DFT results

BaTi2HfO6 (R32) by PET-OMat-S (machine-learned potential) → average volume per atom 12.6 A^3/atom
Ir2Ag2AlAs (P4mm, No. 99) by PET-OMAD-S (machine-learned potential) → average volume per atom 16.6 A^3/atom
LaYLu2O6 (Pm, No. 6) by SevenNet-l3i5 (machine-learned potential) → average volume per atom 14.1 A^3/atom
Hg2Zn2S3Se (P3m1) by PBEsol → average volume per atom 23.0 A^3/atom
NbP (F-43m, No. 216) by r2SCAN → average volume per atom 21.5 A^3/atom
YLuO3 (P63/mmc, No. 194), -2.4% strain applied along the [0001] axis by MACE-MPA-0 (machine-learned potential) → average volume per atom 14.6 A^3/atom
CdNiO2 (R-3m) by PBE+U → average volume per atom 11.5 A^3/atom
Ni3Ag3GaBi (Pmm2) by PBEsol → average volume per atom 16.0 A^3/atom
Sc2AlGa3N6 (Cm, No. 8), at 3 gigapascals by PBE → average volume per atom 10.0 A^3/atom
TaNb3C4 (Pmmm, No. 47), +3% strain applied along the [001] axis by MACE-MPA-0 (machine-learned potential) → average volume per atom 11.5 A^3/atom
Ge3Si3N8 (C2), +0.75% biaxial strain in the (010) plane by PBE → average volume per atom 10.8 A^3/atom
β-CsCl by LDA → average volume per atom 38.8 A^3/atom [observed: volume 43.24 Å³/atom (diffraction)]
Ca2BiTaO6 (I4/m, No. 87), at 5 gigapascals by MACE-MPA-0 (machine-learned potential) → average volume per atom 14.0 A^3/atom
ScInN2 (P4/mmm, No. 123) by r2SCAN → average volume per atom 12.1 A^3/atom
Rh5B4 (P63/mmc, No. 194), -2% strain applied along the [11-20] axis by PBEsol → average volume per atom 10.6 A^3/atom [observed: unstrained Rh5B4 (P63/mmc): volume 10.72 Å³/atom (diffraction)]
KSbO2S (P4mm, No. 99) by PBE → average volume per atom 19.7 A^3/atom
InGaBi2 (R3m, No. 160) by LAK → average volume per atom 38.5 A^3/atom
cubic BaSnO3, +0.75% strain applied along the [110] axis by PBEsol → average volume per atom 14.1 A^3/atom [observed: unstrained BaSnO3 (Pm-3m): volume 13.87 Å³/atom (diffraction)]
SrAl2ZrO6 (I-42m, No. 121) by SCAN → average volume per atom 10.1 A^3/atom
Au by LDA → average volume per atom 16.6 A^3/atom [observed: volume 16.96 Å³/atom (diffraction)]
Rb4CrS4 (P-43m) by PET-OMat-S (machine-learned potential) → average volume per atom 33.4 A^3/atom
TaAs (I41md, No. 109) by PET-OMAD-S (machine-learned potential) → average volume per atom 17.1 A^3/atom
Sr6Ru2ZnO12 (C2/m), -1.2% biaxial strain in the (001) plane by PET-OMAD-S+D3(BJ) (machine-learned potential) → average volume per atom 13.0 A^3/atom
WMo2 (P-3m1, No. 164), (0001) biaxial strain, ε = -1% by SCAN → average volume per atom 15.4 A^3/atom
LaNi2SnSi (I4mm, No. 107) by PBE → average volume per atom 18.7 A^3/atom
Nb2WMoSe8 (Pmm2, No. 25), (010) biaxial strain, ε = -1% by rev-vdW-DF2 → average volume per atom 20.8 A^3/atom
In2SiF6 (Fm-3m, No. 225) by SCAN → average volume per atom 16.8 A^3/atom
CaNi4O8 (R-3m, No. 166) by PBE → average volume per atom 12.2 A^3/atom
FeCo3 (P4/mmm, No. 123) by PBEsol → average volume per atom 10.6 A^3/atom
Ru4Ge3Si (R3, No. 146), (0001) biaxial strain, ε = -0.75% by r2SCAN → average volume per atom 13.9 A^3/atom
SbF3 (Fm-3m, No. 225) by PBE → average volume per atom 11.4 A^3/atom [observed: SbF3 (Ama2): volume 16.76 Å³/atom (diffraction)]
BaNi2GeIn (I4mm, No. 107) by PBE → average volume per atom 22.3 A^3/atom